Simulation summary

We ran r²SCAN+D3(BJ) on Al2Cl2SSe (Pm) (+2.4% uniaxial deformation along [010]) and found that its hole effective mass (harmonic mean over directions) is 1.484 m₀, its median optical transition energy is 8.057 eV, its strain energy Es is 3.156 meV/atom and its uniaxial stress (tension positive) is 1.761 GPa.

We ran SevenNet-l3i5 (machine-learned potential) on Cu3PSe4 (Pmn21) (+2% uniaxial strain along [100]) and found that its volume per atom is 21.1 Å³/atom. In the lab, unstrained Cu3PSe4 (Pmn21) shows a volume of 20.39 Å³/atom (diffraction).

When Sn4Te5Zn (R-3m) is calculated with DFT (r2SCAN), the volume per atom is 30.4 Å³/atom.

When KLu2NbO6 (P21/c) is calculated with MACE-MPA-0 (machine-learned potential) (remark: without LO-TO splitting), the highest phonon wavenumber at q = 0 (without LO–TO splitting) is 736 1/cm.

We ran MS-B86bl on Mn3NbTi2 (P4/mmm) (-0.75% uniaxial deformation along [001]) (remark: doubtful: the k-mesh, or the interpolation on it, may be too coarse) and found that its DOS near EF (about ±0.2 eV) is 0.965 states/eV per atom.

When Ag2Cu2Ru3 (I4mm) is calculated with SevenNet-0 (machine-learned potential), the formation enthalpy is 0.31 eV atom⁻¹.

We ran OFR2 on AuHfZn4 (P6/mmm) (-1.6% uniaxial deformation along [0001]) and found that its calculated bandgap energy is 0.00 eV.

When CdK2Sn (Cmcm) is calculated with DFT-PBEsol, the modulus of rigidity (Hill average) is 9.00 GPa, the Young's modulus (Voigt–Reuss–Hill average) is 22.57 GPa, the ν (Hill average) is 0.254, the polycrystalline longitudinal sound velocity is 2.786 km s⁻¹, the polycrystalline shear wave velocity is 1.599 km s⁻¹ and the θD from elastic constants is 159.4 K.